Calculated properties

Crystal & Symmetry & System & Theory & Remark & Calculated energy band gap [eV] & experiment \\
\hline
Pt3TeSSe4 & P3m1 & - & HSE06+D3(BJ) & - & 0.00 & - \\
BaSrZrMnO$_{6}$ & F-43m, cubic & spins 120° spiral & LDA & - & 1.31 & - \\
HgTa$_{2}$O$_{6}$ & P4$_{2}$/mnm, tetragonal & -1.5% biaxial strain in the (001) plane & TM & - & 2.35 & - \\
chalcopyrite MgGeAs$_{2}$ & - & -1.2% biaxial strain in the (100) plane & r²SCAN & - & 1.25 & - \\
Ti6Nb3FeRu2 & Cmmm & -1.5% uniaxial strain along [100] & HISS & - & 0.00 & - \\
Ca$_{2}$HfTiO$_{6}$ & P4/mbm, tetragonal & - & evGW0@r2SCAN & - & 4.56 & - \\
TiSe$_{2}$ & C2/m, monoclinic & - & HSE06 & - & 0.68 & TiSe2 (P-3m1): band gap 0.07 eV \\
HgGeS & C2/m, monoclinic & on the lattice of HgGeSe & HSE06 & - & 0.63 & - \\
C14H24Si2 & C2/m & at 1 GPa & HISS & - & 5.96 & - \\
molybdite (MoO$_{3}$) & - & - & rev-vdW-DF2 & - & 1.75 & band gap 2.9 eV (crystalline) \\
Ba$_{2}$FePbO$_{6}$ & Fm-3m, cubic & - & GGA-PBEsol & not the ground state & 0.00 & - \\
B$_{3}$N$_{2}$P & Fmm2, orthorhombic & at 1 GPa & PBE0 & - & 1.81 & - \\
Mo$_{3}$Si$_{4}$C$_{7}$ & R3m, rhombohedral & at 10 GPa & r²SCAN & - & 0.00 & - \\
Sr$_{2}$YBiO$_{2}$Te$_{3}$ & Cm, monoclinic & -2.4% biaxial strain in the (001) plane & HSE06 & - & 2.27 & - \\
CuIn3Sb2Te2 & P-4m2 & - & r²SCAN & doubtful: the gap is so narrow that the bands may be crossed or inverted & 0.08 & - \\
C$_{4}$H$_{6}$ & C2/m, monoclinic & -2.25% biaxial strain in the (001) plane & HSE06+D3(BJ) & - & 6.05 & - \\